First-principles data

epsilon-Fe3N, neutral vacant nitrogen site, 24-atom cell by DFT (PBEsol) -> N(E) within ~0.4 eV of E_F 0.962 states/eV per atom, spin polarization around the Fermi energy -30.68 %, net spin magnetization integrated over the cell 35.62 Bohr magnetons, largest atomic spin magnetic moment 2.354 Bohr magnetons
CoAgAl2 (P4/mmm), Sn substituting for Al, 1 in 16 by DFT (PBEsol) -> energy of substitution 1.3 eV
LiVF3 (R3c) by DFT (PBEsol) -> electron effective mass 0.60 m0
RuSeTe (100) surface (Pmn21), 3.9 Å film by HSE06 hybrid DFT (remark: doubtful: the k-mesh, or the interpolation on it, may be too coarse) -> workfunction 4.9 eV
TaVC2 (11-20) surface (R-3m), 9.2 Å film by r2SCAN meta-GGA -> computed energy gap 0.0 eV
ordered GaTe0.25S0.25Se0.5 (P3m1) by PBEsol+D3 -> ΔH_f -0.5 eV atom⁻¹
ordered Ga0.5Al0.5P (11-20) surface (P3m1), 9.6 Å film by DFT (PBE) -> ionization energy 5.7 eV
B3P2Sb (11-20) surface (P3m1), 10.2 Å film by r²SCAN+D3(BJ) -> ionization energy 4.8 eV
MgGeTiSnO6 (R3) by DFT (PBE) -> electron effective mass 0.74 m0
Al5V2 (100) surface (P4/mbm), 4.5 Å film by DFT (PBE) -> workfunction 3.8 eV
V2CdO6 (010) surface (C2/m), 3.6 Å film by DFT (PBEsol) -> surface energy 0.4 J/m^2
rock salt MgS (001) surface (Fm-3m), 15.7 Å film by DFT (PBE) -> ⟨d_NN⟩ 2.576 Å, z_max − z_min of the slab's atomic positions 13.22 Å, minimum interatomic distance 2.510 Å
wurtzite MgO, neutral magnesium self-interstitial, 36-atom cell, Mg-rich by revTPSS (remark: doubtful: it includes the strain energy of another functional's geometry) -> formation enthalpy 4.8 eV
SiGe5C6 (P31m) by PET-OMat-S (machine-learned potential) -> Hill shear modulus 147.2 GPa, Hill-averaged Young's modulus 341.3 GPa, highest Γ-point phonon frequency of the simulation cell 757.0 cm-1, E_mix (ref. SiC and GeC, both P63mc) 2.095 meV per atom, Hill-averaged Poisson ratio 0.159, empirical Vickers hardness estimate 22.23 GPa
ordered W0.25Mo0.75Te2 (Pm) by vdW-DF2 -> N(E) within ~0.4 eV of E_F 0.339 states/eV per atom
fcc Co by PET-OMat-S (machine-learned potential) -> volume per atom 11 Å^3/atom [lab value: volume 11.13 Å³/atom (291 K, diffraction)]
ordered Mg0.5Zn0.5O (R3m), neutral vacant oxygen site (next to 1 Mg and 3 Zn), 28-atom cell by r2SCAN meta-GGA -> computed width of the largest electronic gap close to E_F 2.552 eV, computed HOMO-LUMO energy gap ΔE_HL 2.552 eV [lab value: Mg0.5Zn0.5O (alloy): band gap 4.5 eV (film)]
Al6N5P (P3m1), neutral vacant nitrogen site (site 1 of 5), 36-atom cell, from the pure elements by PET-OMat-S (machine-learned potential) -> formation enthalpy 4.9 eV
ordered CdS0.4Se0.2Te0.4 (Cm), neutral antisite selenium on the tellurium sublattice (site 1 of 2), 30-atom cell, from the pure elements by r²SCAN+D4 (remark: doubtful: it includes the strain energy of another functional's geometry) -> formation enthalpy -0.5 eV
ordered Hg0.5Zn0.5Te (11-20) surface (R3m), 8.9 Å film by PBE+D3 -> electron affinity χ 3.9 eV
ordered In0.4Ga0.4Al0.2P (010) surface (Imm2), 4.0 Å film by DFT-LDA -> computed min. direct gap 1.540 eV
GaAl3O6 (R-3) by DFT (PBE) -> ΔH_f -2.7 eV atom⁻¹
CdZnCl4 (C2/m), sheet, 2 layers by HSE06@PBE -> ionization energy 8.8 eV
NbTiGe4 (010) surface (Amm2), 7.4 Å film by DFT (PBE) -> workfunction 4.5 eV